Simulation summary

[HSE06 hybrid DFT] BaSrZr2O6 in Amm2: computed band gap = 4.82 eV
[DFT (PBEsol)] ordered GaP0.6As0.4 in R3m, +1% axial strain in the [0001] direction: computed band gap = 0.96 eV [experiment: unstrained GaP0.6As0.4 (alloy, F-43m): band gap 2.1 eV (300 K)]
[vdW-DF2] AlTaO4 in I-4m2: computed band gap = 2.21 eV
[DFT (PBE)] Ba2CrMnO6 in P-3m1, +2% isotropic strain within the (0001) plane: computed band gap = 0.00 eV
[rSCAN] ordered Ge0.75Si0.25O2 in P2/m: computed band gap = 2.80 eV
[DFT (PBE)] CuPt-ordered InGaAs2 in R3m, +1.5% biaxial strain in the (0001) plane: computed band gap = 0.00 eV [experiment: Ga0.5In0.5As (alloy): band gap 0.8 eV (polycrystal, 100 K, direct, n = 5e16 to 2.5e18 cm-3, photoconductivity)]
[WC] CaMnFeP2 in I-4m2, +1% isotropic strain within the (001) plane: computed band gap = 0.00 eV
[HSE03] KMoS2 in P-1, +1% axial strain in the [100] direction: computed band gap = 1.26 eV
[DFT-LDA] ε-TiH2 in I4/mmm, +0.8% biaxial strain in the (001) plane: computed band gap = 0.00 eV [experiment: unstrained TiH2 (Fm-3m): band gap 0 eV (metallic, no gap)]
[HSE06@PBE] HgCl2 in I-42d: computed band gap = 3.41 eV [experiment: HgCl2 (Pnma): band gap 4.4 eV]
[DFT (PBEsol)] Ta2RuN3 in P-6, using the Ta2NbN3 cell parameters: computed band gap = 0.00 eV
[HSE06 hybrid DFT] α-BiNbO4: computed band gap = 4.41 eV [experiment: band gap 3.08 eV (powder, diffuse reflectance)]
[HSE06@PBE] ordered Ga0.75Al0.25As in Pmm2, using the Ga3AlP4 cell parameters: computed band gap = 1.83 eV [experiment: Ga0.75Al0.25As (alloy, F-43m): band gap 1.81 eV (film, 300 K, direct, reflectivity)]
[HSE06@PBE] hexagonal La2O3 in P-3m1, -2% axial strain in the [0001] direction: computed band gap = 5.69 eV [experiment: unstrained La2O3 (P-3m1): band gap 6.0 eV (indirect, approximate)]
[PBE+SOC] TaWS2Se2, sheet, uniaxially strained in-plane by +0.8%, normal to a shortest lattice vector: computed band gap = 0.00 eV
[WC] Sn3SiGe4 in Cm, +1% biaxial strain in the (001) plane: computed band gap = 0.00 eV
[GW (G0W0 from PBE)] MgZn3O4 in I-42m, +1.5% biaxial strain in the (001) plane: computed band gap = 2.59 eV [experiment: MgZn3O4 (alloy, P63mc): band gap 3.83 eV (film, optical absorption)]
[rSCAN] InGaN2 in P63mc, at 4 GPa: computed band gap = 0.71 eV [experiment: In0.5Ga0.5N (alloy, wurtzite, P63mc): band gap 1.75 eV (film, 295 K, optical absorption)]
[DFT (PBEsol)] ordered Hf0.25Zr0.5Ti0.25N in Pmm2, +1.5% isotropic strain within the (001) plane: computed band gap = 0.00 eV
[r2SCAN meta-GGA] PbCaTi2O6 in P4/mmm, at a pressure of 8 GPa: computed band gap = 2.42 eV
[HSE06@PBE] calcite-type InBO3 in R-3c: computed band gap = 4.62 eV [experiment: band gap 5.4 eV (powder)]
[DFT-LDA] antiperovskite CdCNi3: computed band gap = 0.00 eV [experiment: band gap 0 eV (cubic anti-perovskite, a metal, no gap)]
[DFT-LDA] Hf2GaAl in Cmmm: computed band gap = 0.00 eV
[HSE06@PBE] Ge6SeTe5 in Cm, -2% isotropic strain within the (001) plane: computed band gap = 0.60 eV
[GLLB-SC] M'-YTaO4 in P2/c, +1.6% biaxial strain in (001), no Poisson relaxation: computed band gap = 6.79 eV [experiment: YTaO4 (P2/c): optical gap 5.1 eV (at an unstated temperature, from absorption and luminescence, on a powder)]
[DFT (PBE)] LaPbAlNbO6 in F-43m, -4.5% biaxial strain in (001), no Poisson relaxation: computed band gap = 0.00 eV
[HSE06@PBE] Al2InN3 in Cmc21, +3% isotropic strain within the (001) plane: computed band gap = 2.88 eV
[HSE06 hybrid DFT] γ-MgH2 in Pbcn, started as Pca21: computed band gap = 4.73 eV
[PBE0@PBE] chalcopyrite AgAlSe2, -1.5% isotropic strain within the (100) plane: computed band gap = 2.82 eV [experiment: unstrained AgAlSe2 (I-42d): band gap 2.55 eV]
[revTPSS] Hf2Au in I4/mmm, -2.25% uniaxial strain along [100], other dimensions held: computed band gap = 0.00 eV
[HSE06@PBE] CsO in Immm, +3% uniaxial deformation along [001], cell otherwise fixed: computed band gap = 3.39 eV
[DFT-LDA] Ti4TaW3C4 in Cm, +3% isotropic strain within the (001) plane: computed band gap = 0.00 eV